First-principles data

With PBE0@PBE, we obtain for cubic ZrO2 (Fm-3m) a calculated smallest direct gap of 6.479 eV. As measured, ZrO2 (monoclinic, P21/c) has a smallest direct gap of 5.3 eV (electron energy loss spectroscopy).
Calculations on cubic cesium thallium chloride Cs3TlCl6 (Fm-3m) with WC yield a calculated smallest direct gap of 2.733 eV.
Calculations on orthorhombic rubidium nickel sulfide Rb2Ni3S4 (Fmmm) (-2.25% uniaxial strain along [010]) with LAK yield a calculated smallest direct gap of 1.399 eV.
Calculations on rhombohedral yttrium aluminum oxide YAlO3 (R32) (at 4 GPa) with r²SCAN yield a calculated smallest direct gap of 4.980 eV.